Computed values

With HSE06 hybrid DFT, we obtain for tellurium(IV) oxide (P3₂21) a computed smallest direct gap of 3.85 eV. Experiment gives TeO2 (alpha-TeO2 (paratellurite), P41212) a smallest direct gap of 3.79 eV (powder, diffuse reflectance spectroscopy).

Calculations on Rb₇Hf₂Re₃O₁₂(BO₃)₄ (P1̄) (without spin polarization) with r2SCAN meta-GGA yield a computed smallest direct gap of 0.94 eV.

Calculations on ZnGa4Se5 (Cmcm) with HSE06+D3 yield a computed smallest direct gap of 1.48 eV, a bandgap calculated with spin–orbit coupling (SOC) of 1.46 eV, a mass per unit volume of 5.02 g/cc and a decomposition energy ΔEd (compound minus competing phases) of 72 meV/atom.

Calculations on Fe2OsTe6 (P-31m) with HSE06 hybrid DFT yield a computed smallest direct gap of 0.49 eV.

With HSE06 hybrid DFT, we obtain for NaCaTiTaO6 (P21) a computed smallest direct gap of 4.34 eV and a bandgap calculated with spin–orbit coupling (SOC) of 4.27 eV.

With r²SCANh, we obtain for rhombohedral lead niobate (R3m) a computed smallest direct gap of 3.95 eV, a bandgap calculated with spin–orbit coupling (SOC) of 3.88 eV, a mass per unit volume of 6.59 g/cc and a decomposition energy ΔEd (compound minus competing phases) of 7 meV/atom. As measured, it has a density of 6.48 g/cm³ (changbaiite).

Calculations on V2O5 (P4/nmm) with HSE06 hybrid DFT yield a computed smallest direct gap of 2.20 eV. In experiments on V2O5 (Pmmn), the smallest direct gap is 2.3 eV (powder, diffuse reflectance).

Calculations on In2Se3 (Cc) with HSE06 hybrid DFT yield a computed smallest direct gap of 1.63 eV. Measurements on In2Se3 (phase not stated) find a smallest direct gap of 1.42 eV (direct).

Calculations on the sodium nickel platinum oxide Na₄NiPtO₄ (Pmmm) with HSE06 hybrid DFT yield a computed smallest direct gap of 2.96 eV.

With HSE06 hybrid DFT, we obtain for germanium(II) telluride (P2₁3) a computed smallest direct gap of 0.84 eV and a bandgap calculated with spin–orbit coupling (SOC) of 0.72 eV. As measured, GeTe (amorphous) has an optical gap of 0.7 eV (amorphous).

Calculations on the zirconium tin telluride ZrSnTe₃ (C2/m) with HSE06 hybrid DFT yield a computed smallest direct gap of 1.03 eV and a mass per unit volume of 5.77 g/cc.

Calculations on CuPtO2 (I-4m2) with r²SCAN+U yield a computed smallest direct gap of 0.19 eV and a bandgap calculated with spin–orbit coupling (SOC) of 0.09 eV.